Ca3NP (Pm-3m) by DFT-PBEsol → theoretical density 2.694 g/cm³, nearest-neighbor distance averaged over all atoms 2.528 angstrom, a 4.670 angstrom, mean bond length between the P site and its 12 nearest neighbours 3.302 angstrom [observed: a = 4.73 Å (diffraction)]
LaTiY₂O₆ (No. 156) by DFT-PBE → theoretical density 5.667 g/cm³, nearest-neighbor distance averaged over all atoms 2.242 angstrom, a 3.686 angstrom, c-axis length 11.47 angstrom, mean bond length between the Ti site and its 4 nearest neighbours 2.127 angstrom